crystal  space group  functional  remark  result  observed
LiOH  P4/nmm  rev-vdW-DF2  -  volume 9.0 Å³ per atom  volume 9.08 Å³/atom (diffraction)
cyclohexasulfur (elemental sulfur)  -  PBE0  it relaxed far from the starting structure  Debye temperature 80.5 K  S (α, orthorhombic, Fddd): Debye temperature 250 K (40 K)
B2 TiNi  Pm-3m  PBEsol  -  energy of formation -0.36 eV per atom  formation enthalpy -15.9 kcal/mol (CsCl type, 298 K)
beta′-AlTiNi$_{2}$  -  MACE-MPA-0 (a learned potential that was trained on PBE), at its own relaxed structure and not DFT's  -  energy of formation -0.62 eV per atom  -
rock-salt RbCl  Fm-3m  HSE06  -  electronic permittivity 2.20  electronic permittivity 2.2 (NaCl type, infrared reflectivity oscillator fit)
gillespite (FeBaSi$_{4}$O$_{10}$)  -  r2SCAN+U  -  energy of formation -3.00 eV per atom  -
chalcopyrite CdSnP2  I-42d  revPBE  -  volume 26.8 Å³ per atom  -
spinel cobalt(II) chromite  -  PBE  -  static permittivity 17.4  -
Ba3Dy2P4S16  Pbcn  LDA  -  lattice constant a 18.621 Å; lattice constant b 10.042 Å; lattice constant c 12.338 Å  a = 19.112, b = 10.265, c = 12.602 Å (293 K, diffraction, on the paper's own axes)
gamma-trigermanium tetranitride  Fd$\bar{3}$m  PBE  -  energy of formation 0.10 eV per atom  Ge3N4 (phase not stated): formation enthalpy -15.1 kcal/mol (298 K)
orthorhombic lithium magnesium orthophosphate  Pnma  r2SCAN+D4  -  lattice constant a 10.080 Å; lattice constant b 5.867 Å; lattice constant c 4.662 Å  a = 10.147, b = 5.909, c = 4.692 Å (diffraction, on the paper's own axes)
germanium  -  vdW-DF2  -  elastic constant C33 76.8 GPa; elastic constant C44 41.3 GPa; elastic constant C66 41.3 GPa  C44 66.7 GPa (diamond, 298 K)
monoclinic MoAg$_{2}$I$_{4}$O$_{14}$  C2/c  BLYP  -  energy of formation -0.54 eV per atom  -
ThSi2-type barium digermanide  I4$_{1}$/amd  r2SCAN+D4  -  volume 27.9 Å³ per atom  volume 27.76 Å³/atom (diffraction)
rhombohedral Bi2Te3  R-3m  OFR2  -  isotropic shear modulus 15.1 GPa; isotropic Young's modulus 36.9 GPa; isotropic Poisson's ratio 0.224; elastic constant C11 63.8 GPa; elastic constant C12 16.8 GPa; elastic constant C13 12.7 GPa  shear modulus 18 GPa (polycrystal, 300 K, resonant ultrasound), Young's modulus 32.4 GPa (single crystal, bulk, nanoindentation), C11 68.47 GPa (single crystal, 300 K), C12 21.8 GPa (280 K, ultrasound), C13 27.04 GPa (single crystal, 300 K)
L12 Rh$_{3}$Ta  Pm$\bar{3}$m  PET-OMATPES (a learned potential that was trained on r2SCAN), at its own relaxed structure and not DFT's  -  energy of formation -0.64 eV per atom  -